Calculated properties

tetragonal MgHfN2 (space group I41/amd) was studied in SCAN0, where its theoretical Eg equals 2.7 eV. Within DFT-HSE06, monoclinic Cd2HgSe3 (space group Cc) (+1.5% (001) biaxial strain) is found to have a theoretical Eg of 0.8 eV. cubic Nb3Ni (space group Pm-3n) (in the Nb3Pt lattice) was studied in DFT-HSE06, where its theoretical Eg equals 0.0 eV. Within r²SCAN+rVV10, CaF2-type nickel disilicide (+2.4% (111) biaxial strain) is found to have a theoretical Eg of 0.0 eV. tetragonal TaAu6Al (space group P4/mmm) (in the TaPt6Al lattice) was studied in DFT-PBEsol, where its theoretical Eg equals 0.0 eV. Within DFT-HSE06, Ba2AuCuAs2 (space group Amm2) is found to have a theoretical Eg of 0.0 eV. Within HSE06+D3, rhombohedral hafnium(IV) selenide (HfSe2) (space group R-3m) ((0001) biaxial strain, ε∥ = +3%, ε⊥ = 0) (remark: doubtful: two programs disagree under rev-vdW-DF2) is found to have a theoretical Eg of 1.5 eV. In experiments on unstrained HfSe2 (P-3m1), the band gap is 1.1 eV. triclinic BaAl2SiSe6 (space group P1) ((010) biaxial strain, ε∥ = +2.4%, ε⊥ = 0) was studied in GW (G0W0 from HSE06), where its theoretical Eg equals 4.2 eV. Within DFT-HSE06, orthorhombic MgZn4SeTe4 (space group Imm2) is found to have a theoretical Eg of 2.3 eV. Within N12, monoclinic Rb2HfBr4I2 (space group C2/m) (uniaxial [010] strain of +2.4%) is found to have a theoretical Eg of 2.7 eV. Within DFT (LDA), β-PbO (space group Pbcm) (-1% biaxial strain in the (100) plane) is found to have a theoretical Eg of 1.9 eV. Measurements on unstrained PbO (massicot, Pbcm) find a band gap of 2.8 eV. Within DFT-HSE06, trigonal MgPb3Sn2Se6 (space group P3m1) (shear strain of +1.8% between the [11-20] and [1-100] directions) is found to have a theoretical Eg of 0.3 eV. Within DFT-r2SCAN, tetragonal ZrTiMnPd (space group P4mm) is found to have a theoretical Eg of 0.0 eV. Within DFT (LDA), orthorhombic ordered BaSe0.25Te0.75 (space group Pmmm) (-0.8% (001) biaxial strain) is found to have a theoretical Eg of 1.3 eV. orthorhombic MgSnZn2O4 (space group Pmm2) was studied in DFT-HSE06, where its theoretical Eg equals 0.2 eV. Within DFT-HSE06, tetragonal LiZn2ScSe4 (space group I-42m) (P = 0.5 GPa) is found to have a theoretical Eg of 3.2 eV. Within r²SCAN0+SOC, trigonal ordered ZnS0.75Se0.25 (space group P3m1) is found to have a theoretical Eg of 3.6 eV. orthorhombic carborundum (SiC) (space group Cmmm) (P = 3 GPa) was studied in HSEsol, where its theoretical Eg equals 0.0 eV. In the lab, SiC (4H, P63mc) at ambient pressure shows a band gap of 3.2 eV (300 K). monoclinic ordered NbSe0.5S1.5 (space group Cm) was studied in r²SCAN+D3(BJ), where its theoretical Eg equals 0.0 eV. Within RS-DDH, orthorhombic caesium calcium iodide (CsCaI3) (space group Cmcm) (in the CsPbI3 lattice) is found to have a theoretical Eg of 5.8 eV. orthorhombic Cs2MgIBr3 (space group Immm) was studied in HISS, where its theoretical Eg equals 4.9 eV. Within DFT-PBEsol, trigonal CaYZn2Ge2 (space group P-3m1) (in the CaYCu2Ge2 lattice) is found to have a theoretical Eg of 0.0 eV. Within AM05, orthorhombic Sr2Ru4Si2AsP (space group Amm2) (uniaxial [010] strain of -2%) is found to have a theoretical Eg of 0.0 eV. Within DFT-HSE06, orthorhombic Ba2Au4ZnGaIn2 (space group C222) (+2% (001) biaxial strain) is found to have a theoretical Eg of 0.0 eV.